Calculated properties

| compound | space group | system | measured | method | calculated lowest direct bandgap [eV] |
|---|---|---|---|---|---|
| ordered Mg0.25Zn0.75O(11-20) surface | R-3m | 6.1 Å film | Mg0.25Zn0.75O (alloy, wurtzite, P63mc): band gap 3.8 eV (film, 300 K, optical absorption) | HSE03 | 1.740 |
| wurtzite magnesium telluride(10-10) surface | P63mc | 7.9 Å film | bulk MgTe (β, wurtzite, P63mc): band gap 3.49 eV (direct) | HSE06@PBE | 3.291 |